Calculated properties

GGA-PBE predicts that C4 Mo1 Ta3 (#221) has an atomic volume of 11.0 Å³/atom. GGA-PBEsol gives purple plague (AuAl$_2$) a density of states within about 0.2 eV of the Fermi energy of 0.305 states/eV per atom and an average v$_F$ of 10.90 10⁵ m/s. SevenNet-l3i5 (machine-learned potential) gives ZnO (P42/mnm) (+2% uniaxial strain along [001], other dimensions held) a ΔE vs. the undeformed cell of 3.311 meV/atom and an axial stress under uniaxial loading (tensile positive) of 4.051 GPa. SevenNet-0 (machine-learned potential) gives Co1 Ni2 Si6 (#71) (biaxially strained by +0.75% in the (001) plane) an atomic volume of 13.3 Å³/atom. GGA-PBEsol predicts that Cr3Si (Pm-3n) (-2% biaxial strain in the (110) plane) has an atomic volume of 10.8 Å³/atom. Measurements on unstrained Cr3Si (Pm-3n) find a volume of 11.81 Å³/atom (diffraction). GGA-PBE predicts that C3 Hf2 W1 (#139) (remark: doubtful: it includes the strain energy of another functional's geometry) has a ΔH$_f$ of -0.58 eV atom⁻¹. GGA-PBEsol gives ScAlO3 (Cm) (-3.6% uniaxial strain along [001], other dimensions held) a mean nearest-neighbour (NN) spacing of 1.846 Å, a distance from oxygen to the closest atom in its first coordination shell of 1.770 Å and a first-shell O bond distance (max.) of 2.134 Å. PET-MAD-S 1.6 (machine-learned potential) gives LiAg3Cl4 (C2/m) (+3% biaxial strain in the (001) plane) an atomic volume of 21.0 Å³/atom.